First-principles data

## Hf4ZrSe10, sheet, +3% biaxial strain in its plane
HISS+SOC results
calculated band gap: 1.87 eV

## Pb2Sn4Zn2SeS7 (P1)
PET-OMAD-S (machine-learned potential) results
volume: 24.3 Å³/atom

## intermetallic Sc₂Co₂Al (Immm)
PET-OMat-S (machine-learned potential) results
shear modulus (Hill average): 41.28 GPa
Young's modulus (Hill average): 110.5 GPa
Poisson's ratio (Hill average): 0.338
longitudinal speed of sound in a polycrystal: 5.879 km/s
transverse speed of sound in a polycrystal: 2.907 km/s
elastic Debye temperature: 385.9 K

## Zr₂TaS₅Te (Cm), under biaxial strain of -1% in the (001) plane
r2SCAN+D3(BJ) results
remark: doubtful
density of states within about 0.2 eV of the Fermi level: 0.403 states/eV per atom

## cadmium iridium fluoride CdIrF₆ (R3̄)
GGA-PBEsol results
volume: 14.1 Å³/atom

## C₈H₈O₂Te₂ (P1̄)
GGA-PBEsol results
calculated band gap: 0.59 eV

## InAl₅SbAs₅ (P3m1), external pressure of 2 GPa
PBE0 results
calculated band gap: 1.95 eV

## Mg2Ge5ZnO8 (P4mm), at 2 GPa
TASK results
calculated smallest direct gap: 1.747 eV

## ordered Sc₀.₂₅Al₀.₇₅N (Amm2), ordered Amm2 structure
HSE results
onset of strong absorption (10 per μm): 5.348 eV
reflectance at 589 nm: 13.40 %
refractive index at 589 nm: 2.155
extinction coefficient at 589 nm: 0.000
refractive index at 193 nm: 2.849
extinction coefficient at 193 nm: 1.051

## Pb₂Cd₄Se₃Te₃ (Cm), external pressure of 4.5 GPa
PBEsol+D3(BJ) results
calculated band gap: 0.57 eV

## titanium vanadium oxide TiVO₄ (Pmc2₁)
HSEsol results
largest spin moment on one atom: 0.825 μB

## Rh5MgAl4 (P4/mmm)
r²SCAN results
density: 7.969 g/cm³
mean distance to the nearest neighbour: 2.563 Å
lattice constant a: 2.990 Å
lattice constant c: 15.07 Å
mean distance from the Mg site to its 14 nearest neighbours: 2.822 Å

## lithium thallium oxide LiTlO (C2/m)
MACE-MPA-0+D3(BJ) (machine-learned potential) results
volume: 16.1 Å³/atom

## AlB₂N₃ (C2/m), external pressure of 1 GPa
rev-vdW-DF2 results
remark: doubtful
hole mass (harmonic mean over directions): 1.026 m_e

## LaGaB₂O₆ (R3̄)
GGA-PBEsol results
volume: 10.9 Å³/atom

## lithium chromium bromide Li₂CrBr₄ (C2/m), lattice fixed to that of Li₂CrCl₄
GGA-PBEsol results
density of states within about 0.4 eV of the Fermi level: 0.235 states/eV per atom
largest spin moment on one atom: 3.561 μB

## nickel platinum selenide NiPtSe₂ (Pnnm), lattice fixed to that of NiPdSe₂
HSE results
calculated band gap: 0.00 eV

## MgAg3 (Pmmn)
GGA-PBEsol results
density of states within about 0.2 eV of the Fermi level: 0.267 states/eV per atom

## intermetallic CeNi (Cmcm)
r²SCAN results
density of states within about 0.2 eV of the Fermi level: 2.035 states/eV per atom
mean Fermi velocity: 1.659 10⁵ m/s

## intermetallic Fe₅RhNi₂ (I4/mmm)
r²SCAN results
net magnetic moment: 2.00 μB/atom

## As₃S₃O₂ (I4/mmm)
SevenNet-0+D3(BJ) (machine-learned potential) results
lowest optical phonon at the zone centre (negative if imaginary): -178.1 cm⁻¹

## SnPbGe₄Si₁₀ (Amm2), (010) in-plane biaxial strain of +1.5%, no out-of-plane cell relaxation
GFN1-xTB (tight binding) results
energy relative to the unstrained cell: 5.579 meV/atom
mean in-plane stress, positive in tension: 2.379 GPa

## MoW₃SSe₇ (P3m1)
PET-OMAD-S (machine-learned potential) results
remark: doubtful: it includes the strain energy of another functional's geometry
formation energy: -0.66 eV/atom

## intermetallic Sc₃In₅ (Cmmm)
HSE results
lowest optical phonon at the zone centre (negative if imaginary): 54.93 cm⁻¹

## wolframite-type MgMoO4 (P2/c)
r2SCAN+rVV10 results
calculated band gap: 2.87 eV
lab value: MgMoO4 (C2/m): optical gap 4.97 eV (the energy at which the edge's Urbach tails converge, from 100 to 500 K, by optical absorption, on a single crystal)

## intermetallic TiAg₆Al₅ (Cmmm), (001) in-plane biaxial strain of +1.5%, no out-of-plane cell relaxation
EAM (force field) results
energy relative to the unstrained cell: 4.915 meV/atom
mean in-plane stress, positive in tension: 2.908 GPa

## Au2AlGaO4 (R-3m)
GGA-PBEsol results
remark: without LO-TO splitting
highest zone-center phonon frequency: 715 cm-1

## intermetallic ScRh₄In₃ (Pmmm)
BLYP results
density of states within about 0.2 eV of the Fermi level: 0.288 states/eV per atom

## α-PbO2-type germania, under biaxial strain of -2% in the (010) plane
DFT-LDA results
volume: 9.0 Å³/atom
lab value: unstrained GeO2 (P42/mnm): volume 9.26 Å³/atom (diffraction)

## aluminum niobium carbide Al₂Nb₂C₃ (C2/m)
PET-MAD-S 1.6 (machine-learned potential) results
shear modulus (Hill average): 120.7 GPa
Young's modulus (Hill average): 299.1 GPa
Poisson's ratio (Hill average): 0.239
longitudinal speed of sound in a polycrystal: 7.961 km/s
transverse speed of sound in a polycrystal: 4.660 km/s
elastic Debye temperature: 676.2 K

## intermetallic Ta₄V₅ (P3̄m1)
GGA-PBEsol results
calculated band gap: 0.00 eV

## BaScSiF (P4/nmm)
DFT-LDA results
mean electron effective mass: 2.25 m_e